Calculated properties

As measured, undoped Sb2SeTe2 (R-3m) has a band gap of 0.34 eV (296 K, optical transmission). According to HSEsol, Au substituting for Sb in tetradymite-type Sb2SeTe2 [R-3m] (1 in 14) has a computed widest gap near the Fermi level of 0.396 eV. Experimentally, bulk ZnGeN2 (Pna21) has a band gap of 3.2 eV. According to HSE, the (010) surface of orthorhombic ZnGeN2 [Pna21] (9.6 Å film) has a computed band gap of 2.90 eV. At the rMS-RPBEl level, the (100) face of Sn2SbSe4 [Fdd2] (film 6.9 angstroms in thickness) (remark: doubtful: it includes the strain energy of another functional's geometry) shows a surface energy of 0.13 J/m2. At the PBEsol+DMFT level, CsFeMo2O8 (cesium iron molybdenum oxide) [P-3] (remark: not the ground state) shows a largest lasting moment of a d shell in the paramagnet of 4.642 μB and a largest instantaneous moment of a d shell of 4.679 μB.